First-principles data

RbCl₂F (010) in Cm, t_film = 6.9 Å by PET-MAD-S 1.6 (machine-learned potential) -> surface energy 0.15 J/m2
Ca3CuGa3Sn2 in P-62m by DFT (r2SCAN) -> volume 22.7 Å³/atom
Ca₂PdPt₅Al₄ in Cmmm by DFT (r2SCAN) -> formation energy -1.09 eV/atom
Si₃C in P-6m2 by PET-OMat-S (machine-learned potential) -> formation energy 0.37 eV/atom
Rh₂CuAl₃ in P4/mmm by hybrid DFT (HSE06) -> calculated band gap 0.00 eV
Pt2In3 in P-3m1, Y substituting for In (11-fold site), 1 in 18 by DFT (PBEsol) -> density of states within about 0.4 eV of the Fermi level 0.266 states/eV per atom
WIrRh in P21/m, (010) surface, 10.8 Å film by DFT (r2SCAN) -> mean distance to the nearest neighbour 2.623 Å, distance between the film's outermost nuclei 8.646 Å, shortest distance between two atoms 2.588 Å
BiSO₃F (110) in P2₁/m, t_film = 7.6 Å by DFT (PBEsol) -> electron affinity 3.00 eV
Zr₂Sn (001) in Pnma, t_film = 4.6 Å by r²SCAN+SOC -> density of states within about 0.2 eV of the Fermi level 1.088 states/eV per atom
Ruddlesden-Popper Sr2TiO4 in I4/mmm, Ru substituting for Ti, 1 in 5 by DFT (PBEsol) -> net spin moment of the cell 2 μB, largest spin moment on one atom 1.319 μB
AgSnInSe₃ (010) in Cmcm, t_film = 13.4 Å by hybrid DFT (HSE06) -> electron affinity 3.58 eV
BaS₃ in Aea2 by hybrid DFT (HSE06) -> volume 28.9 Å³/atom [experimental value: BaS3 (P21212): volume = 24.16 Å³/atom (diffraction)]
TaMoN in P4/nmm, Hf-on-Mo substitution (Hf_Mo), sublattice concentration 1/8 by hybrid DFT (HSE06) -> density of states within about 0.4 eV of the Fermi level 0.235 states/eV per atom
Ba2Pd6AlSb in R-3m by DFT (r2SCAN) -> volume 23.4 Å³/atom
YFeRuAsP in C2 by DFT (PBEsol) -> density of states within about 0.4 eV of the Fermi level 0.488 states/eV per atom, energy of mixing from YRu2AsP and YFe2AsP in the I4mm structure 37.35 meV/atom
Na₂TlFeO₄ in P2/m, neutral O vacancy (V_O) (6-fold site), 32-atom supercell by HISS -> calculated widest gap near the Fermi level 3.044 eV, calculated gap between filled and empty levels 3.044 eV, net spin moment of the cell 0.000 μB, largest spin moment on one atom 4.201 μB
ZrFeZn₄ in F-43m, Ni-on-Fe substitution (Ni_Fe), sublattice concentration 1/4 by hybrid DFT (HSE06) -> calculated gap between filled and empty levels 0.000 eV
L12 TaCo₃ by DFT (r2SCAN) -> density of states within about 0.4 eV of the Fermi level 0.832 states/eV per atom
LaAg₂Si₂ (100) in I4/mmm, t_film = 6.4 Å by PET-OMat-S (machine-learned potential) -> surface energy 1.19 J/m2
Ba₂SrWO₆ (010) in C2/m, t_film = 6.0 Å by hybrid DFT (HSE06) -> electron affinity 1.76 eV
SrMg₂InGe (100) in I4mm, t_film = 4.5 Å by DFT (r2SCAN) -> density of states within about 0.2 eV of the Fermi level 0.533 states/eV per atom
MgPb4S2Se3 in R3m, (11-20) surface, 6.2 Å film by HISS+SOC (remark: doubtful: the cells may differ in a second way, such as a distortion that only some of them made, so their differences needn't come from the stated change) -> calculated smallest direct gap 1.023 eV
SrCo₂N₂ in I4/mcm by r²SCAN+rVV10 -> formation energy -0.38 eV/atom
MgMn2Cl6 in C2/m, neutral Cu interstitial, 36-atom cell by BEEF-vdW (remark: not the ground state) -> net spin moment of the cell 39 μB, largest spin moment on one atom 4.446 μB
Co₁₁IrPd₁₂ in P3m1 by DFT (r2SCAN) -> density of states within about 0.4 eV of the Fermi level 0.811 states/eV per atom, spin polarisation near the Fermi level -61.89 %, largest spin moment on one atom 2.192 μB
CsTiSeS₂ in P-1 by DFT (PBEsol) (remark: without LO-TO splitting) -> highest zone-center phonon 424 cm-1
CoTeBr in Pmmn by vdW-DF (remark: doubtful) -> density of states within about 0.2 eV of the Fermi level 0.471 states/eV per atom
PdIn, (001)-oriented film, thickness ≈ 10 Å, Al substituted for the outermost In by hybrid DFT (HSE06) -> density of states within about 0.2 eV of the Fermi level 0.223 states/eV per atom
Zr₆PdIn in Pm-3, Zn-on-In substitution (Zn_In), sublattice concentration 1/4 by r²SCAN-L -> density of states within about 0.4 eV of the Fermi level 1.104 states/eV per atom
Ca₃Ag₆Sn₄Si₂ in C2/m by vdW-DF (remark: doubtful: it includes the strain energy of another functional's geometry) -> formation energy -0.17 eV/atom
HfWCr₄ in F-43m, Ti-on-Cr substitution (Ti_Cr), sublattice concentration 1/16 by rMS-RPBEl -> density of states within about 0.4 eV of the Fermi level 0.854 states/eV per atom
Sr₂RhGa (11-20) in R3m, t_film = 4.3 Å by DFT (PBEsol) (remark: doubtful) -> density of states within about 0.2 eV of the Fermi level 0.677 states/eV per atom